Calculated properties

A 2D sheet of ordered Hf<sub>0.75</sub>Ti<sub>0.25</sub>S<sub>2</sub> (biaxial in-plane strain ε = +2%) was studied in DFT-PBE, where its EA equals 5.55 eV.
Within DFT-PBEsol, GeCO<sub>4</sub> (Cc, #9) (remark: doubtful) is found to have a reciprocal of the direction-averaged inverse hole effective mass of 3.617 m₀.
Within revPBE, SnSi<sub>2</sub> (P-3m1, #164) is found to have an average volume per atom of 25.6 Å^3/atom.
A sheet of GaTe was studied in DFT (LDA) (remark: without LO-TO splitting), where its maximum zone-center phonon frequency (no LO-TO splitting) equals 292 cm⁻¹.
TiPTe<sub>3</sub> (R-3, #148) was studied in PBE+D3(BJ), where its density ρ equals 5.900 g cm⁻³, its nearest-neighbor distance averaged over all atoms equals 2.520 angstrom, its lattice parameter a equals 6.800 angstrom, its c-axis lattice parameter equals 19.47 angstrom and its Te-site bond distance averaged over the first neighbor shell equals 2.536 angstrom.
Within GFN1-xTB (tight binding), ordered GaP<sub>0.5</sub>As<sub>0.5</sub> (P3m1, #156) (ε<sub>biax</sub> = +2.4% in the (0001) plane) is found to have a strain energy E<sub>s</sub> of 11.21 meV atom⁻¹ and a mean biaxial stress (tension positive) of 3.061 GPa.
Within PET-OMat-S (machine-learned potential), Ta<sub>2</sub>O<sub>5</sub> (Pmmn, #59) is found to have a structural energy difference relative to the I4/mmm form of -123.3 meV atom⁻¹.
ordered Sr<sub>0.5</sub>Ca<sub>0.5</sub>Au<sub>2</sub>As<sub>2</sub> (C2/m, #12) was studied in DFT-PBEsol, where its density ρ equals 9.518 g cm⁻³, its nearest-neighbor distance averaged over all atoms equals 2.661 angstrom, its lattice parameter a equals 10.85 angstrom, its lattice constant b equals 4.442 angstrom, its c-axis lattice parameter equals 9.537 angstrom and its conventional-cell β equals 112.7 deg.
ordered Ba<sub>0.8</sub>Sr<sub>0.2</sub>ZrO<sub>3</sub> (Cmmm, #65) (ε<sub>biax</sub> = +0.75% in the (001) plane) was studied in DFT-PBE, where its strain energy E<sub>s</sub> equals 1.700 meV atom⁻¹ and its mean biaxial stress (tension positive) equals 2.383 GPa.
Within HSE06@PBE, SO<sub>2</sub> (Pmc2<sub>1</sub>, #26) is found to have a computed direct band gap of 5.801 eV.
Pb2SbNbO6 (Amm2) was studied in DFT-PBE, where its computed direct band gap equals 1.565 eV.
Within DFT-PBE, GaPtOsMn (R3m, #160) is found to have an electronic DOS in a window of about ±0.4 eV centered on the Fermi energy of 0.624 states/eV per atom and a maximum local spin moment of 3.431 μ_B.
Within rev-vdW-DF2, B<sub>2</sub>NP (P-6m2, #187) is found to have a C<sub>44</sub> of 8.87 GPa and an isotropic Poisson ratio (VRH) of 0.293.
ordered Mg<sub>0.25</sub>Hg<sub>0.25</sub>Zn<sub>0.5</sub>S (P3m1, #156) (ε<sub>biax</sub> = -1.2% in the (0001) plane) was studied in HSE06@PBE, where its computed direct band gap equals 1.847 eV.
CoPd2Si6 (I4/mmm) was studied in PET-OMat-S (machine-learned potential), where its formation energy equals -0.30 eV atom⁻¹.
A 2D sheet of ordered W<sub>0.5</sub>Mo<sub>0.5</sub>S<sub>2</sub> was studied in DFT-HSE06, where its computed bandgap equals 2.26 eV.
MoZrN<sub>2</sub> (Pmma, #51) was studied in SevenNet-l3i5 (machine-learned potential), where its average volume per atom equals 11.2 Å^3/atom.
SnSi5C6 (P3m1) (+1.6% uniaxial strain along [0001]) was studied in GFN1-xTB (tight binding), where its conduction-band effective mass equals 0.81 m₀.
Within PET-OMat-S (machine-learned potential), Cs3TaO8 (I-42m) (+3% biaxial strain in the (110) plane) is found to have a strain energy E<sub>s</sub> of 3.297 meV atom⁻¹ and a mean biaxial stress (tension positive) of 0.845 GPa.
Within DFT-r2SCAN, B20 MnSi is found to have a magnetic moment per atom of 0.98 μB per atom. In the lab, it shows a saturation moment per atom of 0.2 μB (magnetization measurement).
A 2D sheet of TiSe<sub>2</sub> (keeping the TiS<sub>2</sub> lattice) was studied in DFT-PBEsol, where its nearest-neighbor distance averaged over all atoms equals 2.514 angstrom, its thickness d from the bottommost to the topmost atom equals 3.208 angstrom and its mean bond length between the Se site and its 3 nearest neighbours equals 2.514 angstrom.
Within DFT-PBE, YMnGa3 (P4/mmm) is found to have a lattice parameter a of 6.435 angstrom and a c-axis lattice parameter of 6.504 angstrom.
Within PBE+U, Al<sub>4</sub>Zn<sub>4</sub>EuBe<sub>4</sub> (C2/m, #12) is found to have a lattice parameter a of 10.05 angstrom, a lattice constant b of 8.612 angstrom, a c-axis lattice parameter of 5.427 angstrom and a conventional-cell β of 121.1 deg.
BiZnLiS<sub>4</sub> (I-4, #82) (at 0.5 GPa) was studied in DFT-r2SCAN, where its average volume per atom equals 23.8 Å^3/atom.
AlGaO<sub>3</sub> (Cm, #8) was studied in DFT-PBE, where its computed direct band gap equals 3.067 eV. When AlGaO3 (alloy, R-3c) is measured, the band gap is 6.45 eV (film, XPS energy-loss onset).
Within DFT-HSE06, LuScO<sub>3</sub> (P3m1, #156) is found to have a computed direct band gap of 5.817 eV.
Mg<sub>2</sub>PBr (R3m, #160) (-3% biaxial strain parallel to (11-20), zero out-of-plane strain) was studied in GW (G0W0@PBE), where its computed bandgap equals 1.26 eV.
ScAlO<sub>3</sub> (Pm-3m, #221) was studied in DFT-PBEsol, where its reciprocal of the direction-averaged inverse hole effective mass equals 0.647 m₀.
WMoS2Se2 (P3m1) was studied in rSCAN, where its computed bandgap equals 0.81 eV. Measurements on WMoS2Se2 (alloy, P63/mmc) find an optical gap of 1.74 eV (nanostructure, UV-Vis absorbance).
Within MACE-MPA-0 (machine-learned potential), ordered Mg<sub>0.375</sub>Cd<sub>0.625</sub>O (Pm, #6) is found to have a formation energy of -1.73 eV atom⁻¹.
Within PW91, BaNCTeCl (P2<sub>1</sub>/m, #11) (ε<sub>biax</sub> = -1.2% in the (100) plane) is found to have a conduction-band effective mass of 1.37 m₀.
Within GFN1-xTB (tight binding), Ti4CN3 (C2/m) (+0.75% biaxial strain in the (001) plane) is found to have an average volume per atom of 9.4 Å^3/atom.